DFT results

r2SCAN predicts that orthorhombic Nb5Ag (space group Cmmm, No. 65) (ε = +3% along [100], all other strain components zero) has a density of states within about 0.2 eV of the Fermi level of 0.932 states/eV per atom, an energy relative to the unstrained cell of 10.25 meV/atom and a uniaxial stress, positive in tension of 5.529 GPa.
HSE06 gives tetragonal WZrTa2Ge2 (space group I4mm, No. 107) a volume of 17 Å³ per atom.
PBEsol predicts that orthorhombic CrNi5 (space group Cmmm, No. 65) has a calculated band gap of 0.0 eV.
When unstrained V3Ir (Pm-3n) is measured, the volume is 13.70 Å³/atom (diffraction). BEEF-vdW predicts that A15 V3Ir (+1.5% axial strain in the [001] direction) has a volume of 14 Å³ per atom.
LDA+U predicts that trigonal BaNiZnF6 (space group P312, No. 149) has a net moment of 0.2 μB per atom.
PET-OMat-S (machine-learned potential) predicts that orthorhombic YCoRuP2 (space group F222, No. 22) has a highest zone-centre vibration of the computed cell of 418.7 cm⁻¹ and an energy of mixing from YCo2P2 and YRu2P2 in the I4/mmm structure of 37.09 meV/atom.
rev-vdW-DF2 gives tetragonal Ti2CoH2 (space group I4/mmm, No. 139) a net moment of 0.2 μB per atom.
Experiment gives Ga2O3 (phase not stated) a band gap of 4.8 eV (native surface oxide on Ga). DD-RSH-CAM predicts that rhombohedral gallium sesquioxide (space group R3m, No. 160) (cell parameters taken from Al2O3) has a calculated band gap of 6.6 eV.
HSE06+BSE gives SrLa2SnO6 (space group R-3) (-4.5% uniaxial strain along [11-20]) (remark: doubtful) a binding energy of the lowest direct exciton of 0.682 eV, an energy of the lowest bright exciton of 5.332 eV and a refractive index at 589 nm with excitons of 2.095.
HSE06 gives rhombohedral ordered Ba0.25Ca0.75Sn2 (space group R32, No. 155) a density of states within about 0.4 eV of the Fermi level of 0.201 states/eV per atom.
r2SCAN predicts that rhombohedral ScInS2 (space group R3m, No. 160) ((0001) biaxial strain, ε = -2.4%) has an energy relative to the unstrained cell of 9.865 meV/atom and a mean in-plane stress, positive in tension of -2.881 GPa.
r2SCAN gives Co3Ag2Cu (space group C2/m) a calculated band gap of 0.0 eV.
PET-OMat-S+D3(BJ) (machine-learned potential) predicts that orthorhombic BaAl2S2Se2 (space group Cccm, No. 66) has a volume of 27 Å³ per atom.
PBEsol gives monoclinic MgZn4HgSe4Te2 (space group Cm, No. 8) a bulk modulus of 54 GPa.
r2SCAN predicts that ZrWTi2 (space group Fm-3m) has an energy of formation of 0.1 eV per atom.
PET-OMat-S (machine-learned potential) gives tetragonal NaMgBN2 (space group I-4m2, No. 119) a volume of 15 Å³ per atom.
r2SCAN gives monoclinic WAlS4 (space group C2/m, No. 12) (remark: without LO-TO splitting) a top optical phonon of 461 cm⁻¹.
When unstrained FeCo2Ga (Fm-3m) is measured, the band gap is 0 eV (metallic, no gap). SCAN+rVV10 gives Heusler FeCo2Ga (ε = +1.5% along [111], all other strain components zero) a calculated band gap of 0.0 eV.
DD-RSH-CAM predicts that tetragonal Al4SnSiSe2 (space group I-4, No. 82) has a calculated band gap of 1.5 eV.
LDA predicts that tetragonal TlInCd2F4Cl2 (space group I4mm, No. 107) has a bulk modulus of 55 GPa.
PBEsol gives monoclinic CsHBrI (space group Pm, No. 6) (remark: without LO-TO splitting) a top optical phonon of 935 cm⁻¹.
As measured, unstrained S (Fddd) has a volume of 26.15 Å³/atom (293 K, diffraction). HSE06+D3 predicts that orthorhombic elemental sulfur (space group C222_1, No. 20) ((001) biaxial strain, ε = +0.75%) has a volume of 28 Å³ per atom.
PBEsol predicts that rhombohedral CaZn4S4Se (space group R3m, No. 160) has a hole mass (harmonic mean over directions) of 0.414 m_e.
r2SCAN predicts that monoclinic Ca2TaO3 (space group C2/m, No. 12) has a volume of 12 Å³ per atom.